According to PET-MAD-S 1.6 (machine-learned potential), ScAgGa (P-6m2) (+0.75% uniaxial strain along [1-100]) has a volume of 18.4 Å³/atom.
According to PBEsol, TiNbMoCo (No. 216) has a volume of 14.5 Å³/atom.
At the B3LYP+SOC level, Ag4TiTe4 (I-42m) shows a volume of 32.1 Å³/atom.
According to AM05, Si5C4Ge (No. 119) has a volume of 12.1 Å³/atom.
At the MS0 level, HfO2 (P42/nmc) shows a volume of 11.0 Å³/atom. Experimentally, HfO2 (P21/c) has a volume of 11.53 Å³/atom (diffraction).
At the PBEsol level, GaAl4N5 (No. 87) (+0.5% strain applied along the [001] axis) shows a volume of 8.5 Å³/atom.
At the r²SCAN level, Hf2InN (No. 194) (+2% (11-20) biaxial strain) shows a volume of 17.2 Å³/atom.
At the HSE06 level, HgMg3Se3Te (P3m1) (-1.2% biaxial strain in the (11-20) plane) shows a volume of 28.3 Å³/atom.
According to PET-OMat-S+D3(BJ) (machine-learned potential), Ga2AsP (No. 65) has a volume of 22.7 Å³/atom.
At the HSE03 level, In2SiS (No. 166) shows a volume of 21.8 Å³/atom.
According to r²SCAN, WPt5 (No. 155) has a volume of 15.2 Å³/atom.
According to r²SCAN, TiAl5 (No. 12) has a volume of 16.0 Å³/atom.
At the PET-OMat-S (machine-learned potential) level, Ti2Ge (No. 69) shows a volume of 16.3 Å³/atom.
At the r²SCAN+rVV10 level, MoAu6Zn (No. 123) shows a volume of 17.0 Å³/atom.
According to SOGGA11, Fe6SnSi (No. 123) has a volume of 12.9 Å³/atom.
According to PET-OMat-S (machine-learned potential), MgTaRh2 (P4/mmm) has a volume of 15.9 Å³/atom.
At the HSE06 level, LaPtSn3 (No. 107) shows a volume of 25.6 Å³/atom.
At the MACE-MPA-0 (machine-learned potential) level, TlSbTeO6 (P312) (+1% biaxial strain in the (0001) plane) shows a volume of 17.5 Å³/atom.
At the BEEF-vdW level, Sn3C (No. 166) shows a volume of 24.7 Å³/atom.
At the PBEsol level, ZnAl2HfO6 (No. 146) shows a volume of 9.7 Å³/atom.
At the BLYP level, SnSi6C (P-42m) (-1.2% biaxial strain in the (001) plane) shows a volume of 19.6 Å³/atom.
At the GFN1-xTB (tight binding) level, SnSi2 (No. 156) (+1.2% (0001) biaxial strain) shows a volume of 25.6 Å³/atom.
At the PBEsol level, TiNiAl2 (No. 123) shows a volume of 13.7 Å³/atom.
According to MACE-MPA-0 (machine-learned potential), RbPS3 (No. 71) has a volume of 29.6 Å³/atom.